We ran r2SCAN on Mg3CdZn2S6 (space group Cm) and found that its harmonic mean of the directional hole effective masses is 0.713 m_0. When RbKZnSe (space group F-43m) (on the lattice of RbKZnTe) is calculated with AM05+U, the K0 is 8 GPa. We ran r2SCAN+rVV10 on triclinic C14H4S12 (space group P-1, triclinic) (under 6 GPa pressure) and found that its computed band-gap energy is 0.7 eV. Experimentally, unstrained O5Ta2 (phase not stated) has a band gap of 4.0 eV. When B-O5Ta2 (space group C2/c, monoclinic) ((001)-plane biaxial strain: +1.5%) is calculated with r2SCAN0, the computed band-gap energy is 5.6 eV. When HfCu2 (space group I4/mmm) (on the lattice of HfAu2) is calculated with LDA, the computed band-gap energy is 0.0 eV. When tetragonal AgCu2 (space group I4/mmm, tetragonal) (fixed Pd2Ag cell) is calculated with PBEsol, the ΘD (elastic) is 230.7 K. When PtI2Br (space group C2/c) (+2% biaxial strain in the (001) plane, other dimensions held) is calculated with HSE06, the average nearest-neighbor distance is 2.537 Å, the minimum distance from I to its nearest neighbors is 2.610 Å and the largest I–ligand distance in the first coordination shell is 3.542 Å. We ran HLE17 on rhombohedral AgAlF6 (space group R-3, rhombohedral) (-1% [0001] uniaxial strain) (remark: doubtful: the average over energy may be far from the value at the Fermi level itself, and can even change the other way) and found that its DOS near EF (about ±0.2 eV) is 1.340 states/eV per atom. We ran PBEsol on trigonal Ge2PbSe2Te (space group P3m1, trigonal) and found that its volume is 25 Å³/atom. Experiment gives C8H7NO2 (P21) a volume of 9.86 Å³/atom (110 K, diffraction). We ran r2SCAN+D4 on monoclinic C8H7NO2 (space group P21, monoclinic) and found that its volume is 10 Å³/atom. When cubic SSr4Te3 (space group Pm-3m, cubic) (+1% [001] uniaxial strain) is calculated with PBEsol, the computed band-gap energy is 1.7 eV. When cubic CuNi (space group Pm-3m, cubic) is calculated with HSE06, the computed band-gap energy is 0.0 eV.